Computed values

Al5As4Sb (space group I-4m2) by GGA-PBEsol => formation enthalpy -0.35 eV per atom
NiCr2Se4 (space group Fd-3m) by PET-OMat-S (machine-learned potential) => formation enthalpy -0.45 eV per atom
MoWO6 (space group P4mm) by GGA-PBEsol => formation enthalpy -2.08 eV per atom
Pt6Li6Zn2SnGe (space group Fmm2) by PET-OMat-S (machine-learned potential) => formation enthalpy -0.50 eV per atom
HgZnTe2 (space group P3m1) by GGA-PBEsol => formation enthalpy -0.24 eV per atom
Ge2Bi2Te5 (space group Cm) by GGA-PBEsol => formation enthalpy -0.10 eV per atom; vs lab value: Ge2Bi2Te5 (P-3m1): formation enthalpy = -210 kJ/mol (powder, 298 K, EMF of concentration cells)
CsSnIBr2 perovskite (space group P4/mmm) by rSCAN => formation enthalpy -1.33 eV per atom
Hf3Ti3N4O6 (space group Amm2) by r²SCAN => formation enthalpy -2.75 eV per atom